Simulation summary

Calculations on MoWO5 in I4mm, No. 107 with PBE yield a volumetric mass density of 4.741 g cm⁻³, an average nearest-neighbor distance of 1.882 Å, a length of lattice vector a of 5.266 Å, a lattice parameter c of 9.087 Å and an average nearest-neighbor distance at the 5-coordinate Mo site of 1.904 Å. With PBEsol, we obtain for HfWTi2Si4 in Pm, No. 6 (uniaxial [100] strain of +1.6%) a V/N of 15 Å³ per atom. Calculations on WMo3S2Te6 in Imm2, No. 44 with rev-vdW-DF2 yield a longest S bond length in the first coordination shell of 2.455 Å. Calculations on TaNbC2 in R-3m, No. 166 with rSCAN yield a N(E) within ~0.2 eV of EF of 0.316 states/eV per atom and an average vF of 8.075 10⁵ m/s. Calculations on AuGaTe2 in P3m1 (-2% biaxial strain in the (0001) plane) with optB88-vdW (remark: doubtful) yield an average vF of 3.420 10⁵ m/s. Calculations on anatase TiO2 with PBE yield a V/N of 12 Å³ per atom. In experiments on TiO2 (I41/amd), the volume is 11.37 Å³/atom (298 K, diffraction). Calculations on TiMoCN in P3m1, No. 156 with PET-MAD-S 1.6 (machine-learned potential) yield an elastic modulus C44 of 128.5 GPa. Calculations on LaInGe in P-6m2, No. 187 with PET-OMat-S (machine-learned potential) yield a V/N of 27 Å³ per atom.